DFT results

## Rh₄Ga₁₃ (C2/m, #12)
r2SCAN results
theoretical band gap: 0.00 eV

## ZrFe₃ (P6₃/mmc, #194)
r²SCAN+rVV10 results
theoretical band gap: 0.00 eV

## Ca₃AlN₃ (P2₁/c, #14)
GW (G0W0@r²SCAN) results
theoretical band gap: 4.00 eV

## Ba3Sr4O7 (Immm)
HSE06 results
theoretical band gap: 3.83 eV

## Ir₈As₂₃Se (Pm, #6)
HSE06 results
theoretical band gap: 0.75 eV

## Cd₄ZnO₅ (Cmc2₁, #36)
HSE06 results
theoretical band gap: 1.29 eV
experiment: Cd0.8Zn0.2O (alloy, Fm-3m): optical gap = 2.52 eV (film, Optical gap)

## Ca₃Mg₄In₄ (Immm, #71)
r2SCAN results
theoretical band gap: 0.00 eV

## Ca2HfO4 (Pbam)
DD-r²SCANH with spin-orbit coupling results
theoretical band gap: 6.69 eV

## Ca₂Ga₂Se₂S₃ (P3̄m1, #164)
HSE06 results
theoretical band gap: 1.87 eV

## Pb₆GeO₈ (F4̄3m, #216)
HSE06 results
theoretical band gap: 3.22 eV

## Bi₃InTe₆ (R3̄m, #166)
HSE06 results
theoretical band gap: 0.00 eV

## Ag2InAlO4 (P2/m)
HSE06 results
theoretical band gap: 2.12 eV

## Cu₂B₂SeS₃ (C2, #5)
HSE06 results
theoretical band gap: 2.56 eV

## ScNbO₄ (scandium niobate) (Cmc2₁, #36)
HSE06 results
theoretical band gap: 4.56 eV
experiment: ScNbO4 (monoclinic wolframite-type, P2/c): band gap = 4.8 eV (powder, UV-vis diffuse reflectance)

## Cd₃BeSe₄ (I4̄2m, #121)
HSE06+D3 results
theoretical band gap: 2.16 eV

## Ba₃CaTa₂O₉ (barium calcium tantalate) (P3̄m1, #164)
HSE06 results
theoretical band gap: 4.89 eV

## Ag₄Ga₃Rh(SO₄)₈ (C2/m, #12)
r²SCANh results
theoretical band gap: 3.34 eV

## AgCuZnGeTe₄ (I4̄, #82)
r²SCANh results
theoretical band gap: 0.39 eV

## CaY₂Te₄ (P2/m, #10)
HSE06 results
theoretical band gap: 1.29 eV

## eulytine (bismuth orthosilicate)
HSE06 results
theoretical band gap: 5.38 eV
experiment: optical gap = 4.35 eV (single crystal, transmission cut-off wavelength)

## Ba4SbCl5 (Pmn21)
HSE06 results
theoretical band gap: 1.71 eV

## Zr₃RhN (Cmcm, #63)
HSE06 results
theoretical band gap: 0.00 eV

## BaAl₂O(BO₃)₂ (R32, #155)
HSE06 results
theoretical band gap: 6.39 eV
experiment: optical gap = 6.19 eV

## PbErCuSe₃ (Pnma, #62)
HSE06 results
remark: 4f levels left out
theoretical band gap: 2.00 eV